Computed values

Crystal  Space group  System  expt.  Functional  Remark  Result
RbVCl3  P63/mmc, #194  -  ordered moment = 2.3 μB (for V, extrapolated to 0 K)  DFT-LDA  not the ground state  maximum site-projected spin moment 2.186 Bohr magnetons
orthorhombic copper germanate  Pmma, #51  -  -  r2SCAN+rVV10  not the ground state  maximum site-projected spin moment 0.688 Bohr magnetons
Gd2Si2O7  C2/m  at 5 GPa  -  r2SCAN meta-GGA  -  maximum site-projected spin moment 6.912 Bohr magnetons
RuAg4  R-3m, #166  on the lattice of RuPt4  -  r2SCAN+rVV10  doubtful  maximum site-projected spin moment 1.238 Bohr magnetons
wolframite nickel tungstate  -  +1.5% biaxial strain in the (100) plane  NiWO4 (P2/c): ordered moment = 2.25 μB (for Ni, by neutron diffraction, on a single crystal)  BLYP+U  not the ground state  maximum site-projected spin moment 1.779 Bohr magnetons
Mg5VO6  C2/m, #12  -  -  r2SCAN+rVV10  -  maximum site-projected spin moment 2.366 Bohr magnetons
thortveitite-type cobalt pyroarsenate  -  at 10 GPa  -  mBJ  -  maximum site-projected spin moment 2.815 Bohr magnetons
RuNO2F6  Cmmm, #65  at 1.5 GPa  -  rVV10  doubtful: it relaxed to a cell whose proportions differ from the given one's by over 8%  maximum site-projected spin moment 1.758 Bohr magnetons
K3MgCuBiO6  C2, #5  -  -  DFT-LDA  doubtful: the run may have ended in a false, metastable or unconverged electronic or spin state  maximum site-projected spin moment 0.000 Bohr magnetons
Hg2MnZnS2Se2  P1, #1  -  -  M06-SX  -  maximum site-projected spin moment 4.516 Bohr magnetons
NaFeO6Cl  P312, #149  -  -  TM  -  maximum site-projected spin moment 1.621 Bohr magnetons
LiRuF6  P312, #149  +3% biaxial strain in the (11-20) plane  -  r2SCAN meta-GGA  -  maximum site-projected spin moment 1.835 Bohr magnetons; strain energy per atom 4.335 meV per atom; mean in-plane stress σ_∥ (positive = tensile) 1.838 GPa
Sr3CoO6  C2/m, #12  on the lattice of Ba3CoO6  -  HSE06 hybrid DFT  -  maximum site-projected spin moment 1.799 Bohr magnetons
TaCoSn  F-43m  on the lattice of VCoSn  -  GGA-PBEsol  -  maximum site-projected spin moment 0.000 Bohr magnetons
Mn2Ga2S5  P-3m1, #164  -  -  HSE06 hybrid DFT  not the ground state  maximum site-projected spin moment 4.545 Bohr magnetons
CaNi4O8  R-3m, #166  +0.5% biaxial strain in the (0001) plane  -  mBEEF  -  maximum site-projected spin moment 1.634 Bohr magnetons